DFT results

When an O vacancy near the interface of amorphous Al2O3 on amorphous InGa3Zn2O8 (5.2 Å into the amorphous Al2O3 from interface 1, at a site bonded to 4 Al) is calculated with HISS (remark: one site in one model; a lower structure may be missing; the same calculation in HSE06 missed its lab check), the effective correlation energy U (charge +1) is 0.03 eV.

When CH3CHC(O)CHCHCHC(a) → CH2CHC(O)CHCHCHC(a) + H(a) on the Rh(111) facet is calculated with harmonic transition-state theory on r²SCAN+rVV10//rev-vdW-DF2 (remark: the same calculation in rev-vdW-DF2 missed its lab check on barriers; the slab's lower magnetic state isn't used), the log10 of the forward rate constant in s⁻¹ (200 °C) is 6.9, the log10 of the forward rate constant in s⁻¹ (300 °C) is 7.8, the log10 of the forward rate constant in s⁻¹ (400 °C) is 8.5 and the log10 of the backward rate constant in s⁻¹ (300 °C, per site at unit coverages) is 5.6.

We ran rev-vdW-DF2 on dissociation of adsorbed SiBrCl3 into SiCl3* and Br* on Si-terminated t-WSi2(112) (tetragonal) (remark: not checked against measurements) and found that its reaction energy (each species adsorbed separately) is -1.60 eV.

We ran rev-vdW-DF2 on the cobalt oxide Co3O4 in #227 (remark: open d shells are described poorly without a U) and found that its shortest Co-Co distance is 2.845 Å, its shortest Co-O distance is 1.916 Å and its shortest O-O distance is 2.560 Å.

We ran HSE06 hybrid DFT on Na on Zn's site in ZnInGaO4 in R3m (remark: a lower state may be missing; the carriers may be the host's own; a charge may not be stable; a further charge may be stable; not checked against measurements) and found that its highest stable charge is 1 e.

When a Zn atom (bonded to 4 O; 1.82 Å from the defect) at an O vacancy (charge +2; the missing O was bonded to 1 Ga and 3 Zn; nearest metals Zn at 1.8 Å, Zn at 2.3 Å, Zn at 2.3 Å, Ga at 2.3 Å and Ga at 3.2 Å) in amorphous In-Ga-Zn oxide (In:Ga:Zn = 1:1:4) is calculated with r2SCAN meta-GGA (remark: such values missed their lab check; a learned potential made the glass; includes a lasting rearrangement of the glass), the quadrupole coupling C_Q of ⁶⁷Zn is -15.1 MHz and the field-gradient asymmetry η is 0.78.

When L12 ScPd3 in #221 is calculated with DFT (PBEsol), the lattice constant a is 3.942 Å. In the lab, it shows a = 3.969 Å (diffraction).

We ran rev-vdW-DF2 on SiF2 on Ni-terminated δ-Ni2Si(100), indexed with b < a < c (remark: this method missed its lab check) and found that its adsorption energy (negative if bound) is -2.24 eV and its formation energy (against HF(g), SiH4(g) and H2(g)) is -3.34 eV.

When a freestanding (100) thin film (t = 1.31 nm) of cobalt silicide CoSi in #198 (24 layers of atoms, each face ending in cobalt and silicon, cut 0.87 Å above the Co/Si layer beneath) is calculated with r2SCAN meta-GGA (remark: magnetic here, unlike the bulk, perhaps spuriously; functionals differ widely on its moments), the largest atomic magnetic moment is 0.86 μB, the lowest atomic magnetic moment (negative if opposed to the largest) is -0.86 μB and the net sum of the atomic magnetic moments (per 24-atom cell) is 0.00 μB.

When Pd_Mo at the 1/2⟨111⟩ screw dislocation in Mo in #229 (b = 1/2⟨111⟩, line direction ⟨111⟩, defect spacing of 8.1 Å along the line) is calculated with DFT (PBEsol) (remark: the same calculation in r2SCAN missed its lab check in other metals), the binding energy to the dislocation (positive if they attract) is 0.99 eV.

We ran LAK + Boltzmann transport with a constant mean free path on Cu2SnTe3 in Imm2 (r2SCAN structure, axes a < c < b) (remark: not checked against measurements; without dispersion, so weakly bound layers or chains may lie too far apart; its Fermi surface is small, so slight doping could change this greatly; it has a gap, or nearly one, in some functional, so may be no metal) and found that its transverse orbital magnetoresistance Δρ/ρ (averaged over three axes, with field times mean free path at 100 T nm) is 5.0 %, its transverse orbital magnetoresistance Δρ/ρ (averaged over three axes, with field times mean free path at 1000 T nm) is 230 %, its longitudinal orbital magnetoresistance Δρ/ρ (averaged over three axes, with field times mean free path at 100 T nm) is 0.75 % and its longitudinal orbital magnetoresistance Δρ/ρ (averaged over three axes, with field times mean free path at 1000 T nm) is 8.8 %.

When interstitial O in amorphous In-Ga-Zn oxide (In:Ga:Zn = 3:1:2) (at a site where it rests at charge 0 as a peroxide ion, with O bonded to Zn at 2.16 Å, In at 2.21 Å, In at 2.40 Å, and O bonded to In at 2.12 Å, In at 2.25 Å) is calculated with HISS (remark: a learned potential made the glass; not checked against measurements, and a related check on crystals missed; a single hole may be bound too weakly; one site in one model; includes a lasting rearrangement of the glass), the effective correlation energy U is -0.85 eV.

When the prereaction complex for gas-phase formation of CoClI and HCl from CoCl2 and HI by protonolysis (on the quartet potential energy surface) is calculated with r²SCAN-D4//ωB97X-D3(BJ) (remark: not checked against measurements), the enthalpy at 298 K relative to the separated reactants is -40.9 kJ/mol.

We ran PBE0-D3(BJ) on the gas-phase reaction Ag(hfac) → Ag + hfac (hfac: hexafluoroacetylacetonato) (remark: not checked against measurements) and found that its bond dissociation enthalpy at 298 K is 270.4 kJ/mol and its reaction entropy at 298 K and 1 bar is 144 J/(mol K).

When polar orthorhombic (Pca21) ZrO2 with Ga on 12.5% of the cation sites and Ta on 12.5% of the cation sites (stress-free, one quasi-random Zr24Ga4Ta4O64 cell, single domain, axis 1 the long one and 3 along the polarization as counted from fluorite) is calculated with DFT (PBEsol) (remark: not checked against measurements; linear only in small strains; functionals disagree widely), the piezoelectric constant e33 is -2.30 C/m².

When the band of the symmetric C-H stretch of CH3 bonded to N (3 modes per cell) at the reacting site after the step Hf(NEtMe)4 → Hf(NEtMe)3* + NEtMe* on bare (0001)-oriented β-Si3N4 surface (simulation cell of 1.5 nm²) is calculated with r²SCAN+rVV10 (remark: not checked against measurements; the product may have lower forms), the infrared intensity (per cell, field normal to the surface) is 62 km/mol.